K2UO4 (Pbam)
functional: Slack's formula on r²SCAN's elastic constants
lattice thermal conductivity at 300 K by Slack's formula: 2.1 W/(m K)

tetragonal BaGa2Te4 (I422)
functional: Slack's formula on r²SCAN+rVV10's elastic constants
lattice thermal conductivity at 300 K by Slack's formula: 2.7 W/(m K)

rhombohedral yttrium oxide (R-3c)
functional: Slack's formula on r²SCAN's elastic constants
lattice thermal conductivity at 300 K by Slack's formula: 8.8 W/(m K)
experiment: Y2O3 (Ia-3): thermal conductivity = 12.8 W/(m K) (295 K)

cubic Zr3Ni3Sb4 (I-43d)
functional: Slack's formula on r²SCAN's elastic constants
lattice thermal conductivity at 300 K by Slack's formula: 6.4 W/(m K)
experiment: thermal conductivity = 4.3 W/(m K) (polycrystal, 295 K, measured total thermal conductivity)